Simulation summary

When a sheet of Sn2SeTe (-2.4% biaxial strain in its plane) is calculated with DFT (r2SCAN), the electron affinity is 3.49 eV.
We ran HSE06+D3(BJ) on C26H8I2F14N2O4 (P-1, #2) and found that its lowest optical phonon at the zone centre (negative if imaginary) is 26.62 cm⁻¹.
We ran WC on Hf4MoSi3C8 (P3m1, #156) and found that its density of states within about 0.4 eV of the Fermi level is 0.247 states/eV per atom.
When the Mo-Cu compound MoCu5 (Cmmm, #65) is calculated with BLYP, the density of states within about 0.2 eV of the Fermi level is 0.528 states/eV per atom.
When AgPtAu6 (I4/mmm) (+2.25% biaxial strain in the (110) plane) is calculated with EAM (force field), the volume is 16.9 Å³ per atom.
We ran DFT (r2SCAN) on SrBi2SnO6 (R3) (-0.8% biaxial strain in the (10-10) plane) and found that its computed smallest direct gap is 3.459 eV.
We ran PBEsol+DMFT on the Ir-Rh-Al compound Ir3RhAl4 (P2/m, #10) and found that its largest lasting moment of a d shell in the paramagnet is 0.108 μB, its largest instantaneous moment of a d shell is 1.152 μB and its mass enhancement of the quasiparticles is 1.059.
When Cu2Al3 (P-3m1) (+1.6% uniaxial strain along [1-100]) is calculated with DFT (r2SCAN), the computed band gap is 0.00 eV.
We ran GFN1-xTB (tight binding) on Al5B2P2As5 (R3m, #160) (+3% biaxial strain in (0001), no Poisson relaxation) and found that its energy relative to the unstrained cell is 19.25 meV/atom and its mean in-plane stress, positive in tension is 5.007 GPa.
We ran r2SCAN+D3(BJ) on C5FeO5 (C2/c, #15) ((001) in-plane biaxial strain of +2%) (remark: doubtful: two programs disagree under rVV10) and found that its hole mass (harmonic mean over directions) is 6.936 m_e.
When pyrite platinum dinitride (+1.5% uniaxial deformation along [001]) is calculated with hybrid DFT (HSE06) (remark: doubtful), the hole mass (harmonic mean over directions) is 0.273 m_e.
When copper aluminium disulphide (Fdd2, #43) is calculated with DFT-PBEsol, the median energy of the optical transitions is 5.934 eV.
We ran WC on Au2HgGeS4 (Pmn2_1, #31) (remark: doubtful: it includes the strain energy of another functional's geometry) and found that its formation energy is -0.14 eV per atom.
When In2Al3N5 (C2/m) (+2% biaxial strain in the (001) plane, other dimensions held) is calculated with DFT (r2SCAN), the mean distance to the nearest neighbour is 2.066 Å, the shortest distance from Al to its first shell of neighbours is 1.978 Å and the longest distance from Al to its first shell of neighbours is 2.302 Å.
We ran DFT-PBEsol on NbW2CN2 (Amm2) and found that its density of states within about 0.2 eV of the Fermi level is 0.316 states/eV per atom.
When zirconium digermanide (P4/nmm, #129) is calculated with hybrid DFT (HSE06) (remark: doubtful: it includes the strain energy of another functional's geometry), the energy relative to the P6222 structure is 163.3 meV/atom.
We ran DFT-PBEsol on the Pd-Au-In compound Pd3Au3In2 (Pmmm, #47) (-1.5% uniaxial deformation along [001]) (remark: doubtful: the k-mesh, or the interpolation on it, may be too coarse) and found that its density of states within about 0.2 eV of the Fermi level is 0.376 states/eV per atom.
When Y6Ag4AlGa (C2/m) (+0.8% biaxial strain in the (010) plane) is calculated with DFT (r2SCAN), the volume is 23.9 Å³ per atom.
When C7H5P (Pc, #7) is calculated with r2SCAN+rVV10, the volume is 11.6 Å³ per atom.
We ran AM05 on BaAgCuBi2 (P4/nmm) and found that its density of states within about 0.2 eV of the Fermi level is 0.378 states/eV per atom.
We ran DFT (r2SCAN) on TaHfW2 (Fm-3m) and found that its density is 17.26 g/cm³, its mean distance to the nearest neighbour is 2.832 Å, its lattice constant a is 6.541 Å and its mean distance from the Hf site to its 8 nearest neighbours is 2.832 Å.
We ran SevenNet-0 (machine-learned potential) on germanium(IV) oxide (C2/m, #12) and found that its volume is 22.2 Å³ per atom. Experimentally, GeO2 (P42/mnm) has a volume of 9.22 Å³/atom (diffraction).
When the Nb-W compound Nb5W2 (R-3m, #166) is calculated with hybrid DFT (HSE06), the formation energy is -0.02 eV per atom.
When the Au-In-Sn-Bi compound AuIn2SnBi (P3m1, #156) ((0001) in-plane biaxial strain of -1.5%) is calculated with DFT (r2SCAN), the density of states within about 0.2 eV of the Fermi level is 0.487 states/eV per atom, the energy relative to the unstrained cell is 2.290 meV/atom and the mean in-plane stress, positive in tension is -0.869 GPa.
We ran hybrid DFT (HSE06) on elemental rhodium (-1% uniaxial deformation along [110]) and found that its computed band gap is 0.00 eV. Measurements on unstrained Rh (Fm-3m) find a band gap of 0 eV (a metal, no gap).
We ran AM05 on Zr2Ti5C3N4 (R3m, #160) ((0001) in-plane biaxial strain of -1.2%) and found that its computed band gap is 0.00 eV.
When LaGaTeSe (Pm, #6) is calculated with DFT-PBEsol, the hole mass (harmonic mean over directions) is 0.394 m_e.
When fct iron platinum (+1.5% [110]/[001] shear strain) is calculated with DFT (r2SCAN), the density of states within about 0.2 eV of the Fermi level is 0.618 states/eV per atom, the mean Fermi velocity is 5.313 10⁵ m/s, the spin polarisation near the Fermi level is -55.01 %, the largest spin moment on one atom is 3.241 μB, the energy relative to the unstrained cell is 0.918 meV/atom and the shear stress is 1.469 GPa. Experiment gives FePt (P4/mmm) an ordered moment of 2.8 μB (for Fe, by neutron diffraction, on a bulk sample).
When the Co-Ni-Ga compound CoNi2Ga (P4/mmm, #123) ((001) in-plane biaxial strain of -2%) is calculated with AM05, the magnetic moment is 0.44 μB per atom.
We ran optB88-vdW on palladium monotelluride (Fm-3m, #225) ((001) in-plane biaxial strain of +0.5%) (remark: without LO-TO splitting) and found that its highest zone-center phonon is 136 cm⁻¹.
We ran DFT (LDA) on ordered Sn0.5Ge0.5S0.5Se1.5 (P2_1/m, #11) (remark: doubtful: it includes the strain energy of another functional's geometry) and found that its formation energy is -0.27 eV per atom.
We ran WC on yttrium hypocarbide electride (R-3m, #166) and found that its density of states within about 0.2 eV of the Fermi level is 0.938 states/eV per atom and its mean Fermi velocity is 2.156 10⁵ m/s.